When samarium orthophosphate (SmPO4) [P2_1/c] (structure from r2SCAN with the rVV10 vdW correction) is calculated with r²SCAN, the high-frequency dielectric constant is 3.32.
When chalcopyrite copper gallium disulfide is calculated with RPBE, the high-frequency dielectric constant is 8.84. In experiments on it, the electronic permittivity is 6.15 (298 K).
When lithium magnesium phosphate (LiMgPO4) [Pnma] is calculated with r²SCAN+D3, the high-frequency dielectric constant is 2.59.
We ran r²SCAN on chalcopyrite CdGeP2 [I-42d] (on the r2SCAN+rVV10 structure) and found that its high-frequency dielectric constant is 10.8. In experiments on it, the electronic permittivity is 9.85 (chalcopyrite).
We ran PBE on B2 cesium bromide and found that its high-frequency dielectric constant is 2.93. Measurements on CsBr (Pm-3m) find an electronic permittivity of 2.78 (CsCl structure, 290 K).
We ran RPBE on Mg2Si [Fm-3m] and found that its high-frequency dielectric constant is 15.2. Measurements on it find an electronic permittivity of 13.3.
When potassium dimolybdate (K2Mo2O7) [P-1] is calculated with PBE0, the high-frequency dielectric constant is 2.90.
We ran HSE06+D3 on rocksalt barium selenide [Fm-3m] and found that its high-frequency dielectric constant is 4.79. Experimentally, it has an electronic permittivity of 4.9 (rock-salt).
We ran r²SCAN with independent particles and r²SCAN's gap on α-NbO2 [I41/a] (on the r2SCAN structure) and found that its high-frequency dielectric constant is 10.5. When NbO2 (I41/a) is measured, the electronic permittivity is 7.4 (low-temperature tetragonal, along c, 298 K, IR reflectance oscillator fit).
We ran PBE on gadolinium lithium fluoride (LiGdF4) [I4_1/a] and found that its high-frequency dielectric constant is 2.42.
When sodium bromate (NaBrO3) [P2_13] is calculated with HSE06, the high-frequency dielectric constant is 2.48.
We ran r²SCAN on wolframite-type magnesium molybdate [P2/c] (using r2SCAN+D4 cell and atomic positions) and found that its high-frequency dielectric constant is 4.50.
When barium yttrium tantalate (Ba2YTaO6) [Fm-3m] is calculated with RPBE, the high-frequency dielectric constant is 4.55.
We ran r²SCAN on cadmium antimonide (CdSb) [Pbca] and found that its high-frequency dielectric constant is 20.7.
When bismuth zinc oxyborate (Bi2ZnB2O7) [Pba2] is calculated with HSE06, the high-frequency dielectric constant is 4.02.
We ran r²SCAN with independent particles and HSE06's gap on zirconium oxide (ZrO2) [P4_2/nmc] (using the r²SCAN-relaxed structure) and found that its high-frequency dielectric constant is 4.66. Experiment gives ZrO2 (P42/nmc) an electronic permittivity of 4.9 (tetragonal, average over directions).
When bismuth telluride iodide (BiTeI) [P3m1] (using r2SCAN+D4 cell and atomic positions) is calculated with r²SCAN, the high-frequency dielectric constant is 10.1. In experiments on BiTeI (P3m1), the electronic permittivity is 19 (in the basal plane).
We ran r²SCAN+D3 on AlSb [F-43m] and found that its high-frequency dielectric constant is 10.1. Measurements on it find an electronic permittivity of 10.2 (optical dielectric constant).
We ran r²SCAN0 on Bi4O3(BO3)2 [P21/c] and found that its high-frequency dielectric constant is 4.48.
When 2H-tin(IV) sulfide [P-3m1] is calculated with PBE+D3, the high-frequency dielectric constant is 8.12. As measured, it has an electronic permittivity of 7.6 (in the basal plane, infrared reflectivity).
When NaCl-type sodium iodide is calculated with PBE0, the high-frequency dielectric constant is 3.13. As measured, it has an electronic permittivity of 2.93.
When hexagonal lithium iodate (using the r²SCAN-relaxed structure) is calculated with r²SCAN with independent particles and G0W0's gap, the high-frequency dielectric constant is 3.42. Measurements on it find an electronic permittivity of 3.06 (along c, measured optical dielectric tensor).
When cubic zinc(II) sulfide (using the r²SCAN-relaxed structure) is calculated with HSE06 (remark: on the structure from r²SCAN), the high-frequency dielectric constant is 5.14. Experimentally, it has an electronic permittivity of 5 (zincblende).
When orthorhombic antimony(III) sulfide is calculated with LDA, the high-frequency dielectric constant is 16.5. When it is measured, the electronic permittivity is 7.2 (orthorhombic, in the basal plane).
We ran r²SCAN with independent particles and G0W0's gap on tetragonal zinc difluoride (using the r²SCAN-relaxed structure) and found that its high-frequency dielectric constant is 2.13.
We ran revPBE on rocksalt lithium bromide and found that its high-frequency dielectric constant is 3.27. In experiments on it, the electronic permittivity is 3.22 (low temperature).
When rocksalt strontia [Fm-3m] is calculated with B3LYP, the high-frequency dielectric constant is 3.32. Experimentally, it has an electronic permittivity of 3.46 (rocksalt).
We ran HSE06 on KTP-type thallium titanyl phosphate and found that its high-frequency dielectric constant is 3.86.
When B1 rubidium fluoride (using the r²SCAN-relaxed structure) is calculated with r²SCAN with independent particles and r²SCAN's gap, the high-frequency dielectric constant is 2.14. Experimentally, it has an electronic permittivity of 1.94.
We ran B3LYP on B1 magnesia and found that its high-frequency dielectric constant is 2.92. In the lab, it shows an electronic permittivity of 2.95 (square of refractive index).
We ran B3LYP on zinc chromite (ZnCr2O4) [Fd-3m] and found that its high-frequency dielectric constant is 4.47.
When rock-salt BaO [Fm-3m] (on the r2SCAN+D4 structure) is calculated with r²SCAN, the high-frequency dielectric constant is 3.88. Measurements on BaO (Fm-3m) find an electronic permittivity of 4 (square of refractive index).